First-principles data

[r2SCAN meta-GGA] Hf32O15N32 [P1], neutral N vacancy: M_tot(with vacancy) − M_tot(pristine) = 1 μB
[r2SCAN meta-GGA] Tc4Ti4Si7 [I4/mmm]: crystal density = 5.93 g cm⁻³, energy relative to competing phases = 183 meV atom⁻¹, atomization energy per atom = 5.68 eV/atom, total density of states (TDOS) at E_F = 0.53 per eV per atom
[r2SCAN meta-GGA] CaLaZnPO4F4 [C2]: ΔE_f = -3.31 eV/atom
[r2SCAN meta-GGA] ω-Ti: bulk modulus B_0 = 106 GPa [measured: bulk modulus = 111 GPa (polycrystal, resonant ultrasound)]
[r2SCAN meta-GGA] Al3Ga5GeO14 [C2/m]: cell volume per atom = 10.2 Å3/atom
[r2SCAN meta-GGA] Zr2TeO6 [P21/c]: cell volume per atom = 12.7 Å3/atom
[HSE06 hybrid DFT] Mg8Sn3Se14 [P2/c]: calculated smallest direct gap = 1.14 eV
[r²SCAN+rVV10] Sr3CaSe4 [Cmmm]: crystal density = 4.39 g cm⁻³, energy relative to competing phases = 12 meV atom⁻¹, atomization energy per atom = 4.71 eV/atom
[r2SCAN meta-GGA] Ti9Si5Te2 [P42/mcm]: ΔE_f = -0.54 eV/atom
[the study of doping limits (r²SCAN, against HSE06's band edges)] NbTaK2O6 [Amm2]: n-type doping limit below the conduction band minimum = -0.97 eV
[r²SCAN, from the Fermi surface] Ti3W2NiCu3 [I4mm]: mean plasma energy ħω_p = 3.49 eV
[r2SCAN meta-GGA] GaCoLa [Pnma]: total magnetic moment per atom = 0.00 Bohr magnetons per atom
[a hydrogen-like model (on r²SCAN+rVV10's band mass)] HgBeTe2 [I-42d], As on Te's site (remark: a hydrogen-like estimate): acceptor level above the VBM = 0.02 eV, energy separation between the deepest defect level and the nearest band edge = 0.02 eV
[r²SCAN+U+rVV10] SnCu3Tl2O6 [P-3m1]: crystal density = 7.61 g cm⁻³, energy relative to competing phases = 39 meV atom⁻¹
[r2SCAN meta-GGA] BaMg3ZnTe5 [P213]: cell volume per atom = 34.3 Å3/atom
[r²SCAN+U] VY3O6 [R-3]: bulk modulus B_0 = 159 GPa
[r2SCAN meta-GGA] Re3B4 [Cmcm]: ΔE_f = -0.37 eV/atom
[r²SCAN+rVV10] (110) ZrMgAc2Te6 surface [P21/c]: surface formation energy = 0.60 J m⁻²
[r2SCAN meta-GGA] Zn3Au2Cu9Pd2Sb2 [P4mm]: crystal density = 10.33 g cm⁻³, energy relative to competing phases = 51 meV atom⁻¹, atomization energy per atom = 3.43 eV/atom, total density of states (TDOS) at E_F = 0.30 per eV per atom
[HSE06 hybrid DFT] RbBiSe2 [R-3m]: calculated E_gap = 1.71 eV
[r2SCAN meta-GGA] Ni9Co12Te4 [P4mm]: crystal density = 8.53 g cm⁻³, energy relative to competing phases = 60 meV atom⁻¹, atomization energy per atom = 4.33 eV/atom, total density of states (TDOS) at E_F = 0.55 per eV per atom
[r2SCAN meta-GGA] (021) ZnSiS3 surface [C2/m]: surface formation energy = 0.24 J m⁻²
[HSE06 hybrid DFT] Nb3CeO9 [Pna21]: calculated smallest direct gap = 1.78 eV
[G0W0 with spin-orbit coupling] AlMgLuSiO6 [Pc]: calculated E_gap = 8.89 eV
[r2SCAN meta-GGA] Zr4C3 [I4132], dilute Cu solute: enthalpy of solution of Cu = 2.08 eV, dissolution energy of copper at saturation = 2.25 eV, volume change per Cu solute atom = 9.6 Å3, heat of solution at saturation minus that from the element = 0.16 eV
[r2SCAN meta-GGA] NbO5As [P21/c]: cell volume per atom = 13.7 Å3/atom
[RPBE] Li3Sr2Bi [R-3m], (11-20) surface: RPBE E_ads(N2, molecular) = -1.29 eV
[r2SCAN meta-GGA] UNdO4 [I41/amd]: crystal density = 9.19 g cm⁻³, energy relative to competing phases = 57 meV atom⁻¹
[r²SCAN+rVV10, without spin-orbit coupling, averaged at 300 K, over all directions] GaCsSe2 [C2/m]: average hole effective mass = 1.58 m_0
[r²SCAN+rVV10] BiInNb4 [I4mm]: total magnetic moment per atom = 0.00 Bohr magnetons per atom
[r2SCAN meta-GGA] Al2HfGe2 [P-3m1]: total magnetic moment per atom = 0.00 Bohr magnetons per atom
[r2SCAN meta-GGA] Li2WO4 [P-1]: crystal density = 5.03 g cm⁻³, energy relative to competing phases = 25 meV atom⁻¹, atomization energy per atom = 5.61 eV/atom